## MnPd$_{8}$ (space group I4/mmm, no. 139)
MACE-MPA-0 (machine-learned potential) results
remark: without LO-TO splitting
maximum zone-center phonon frequency (no LO-TO splitting): 190 1/cm

## In$_{4}$AlP$_{5}$ (space group I$\bar{4}$, no. 82)
PBEsol results
remark: without LO-TO splitting
maximum zone-center phonon frequency (no LO-TO splitting): 408 1/cm

## SrGa$_{3}$Si (space group I4mm, no. 107)
PET-MAD-S 1.6 (machine-learned potential) results
remark: without LO-TO splitting
maximum zone-center phonon frequency (no LO-TO splitting): 301 1/cm

## Au3Pd2In (space group P-6m2)
PET-OMat-S (machine-learned potential) results
remark: without LO-TO splitting
maximum zone-center phonon frequency (no LO-TO splitting): 199 1/cm

## ZrNbZn (space group I4mm, no. 107)
PET-MAD-S 1.6 (machine-learned potential) results
remark: without LO-TO splitting
maximum zone-center phonon frequency (no LO-TO splitting): 204 1/cm

## K$_{2}$AlF$_{6}$ (space group P$\bar{3}$m1, no. 164)
r²SCAN results
remark: without LO-TO splitting
maximum zone-center phonon frequency (no LO-TO splitting): 584 1/cm

## MgCd$_{2}$Te$_{3}$ (space group Cmc2$_{1}$, no. 36)
MACE-MPA-0 (machine-learned potential) results
remark: without LO-TO splitting
maximum zone-center phonon frequency (no LO-TO splitting): 227 1/cm

## KAgC$_{2}$ (space group P4/mmm, no. 123)
PBEsol results
remark: without LO-TO splitting
maximum zone-center phonon frequency (no LO-TO splitting): 1979 1/cm
experimental value: highest zone-centre phonon = 1963 cm⁻¹ (Raman)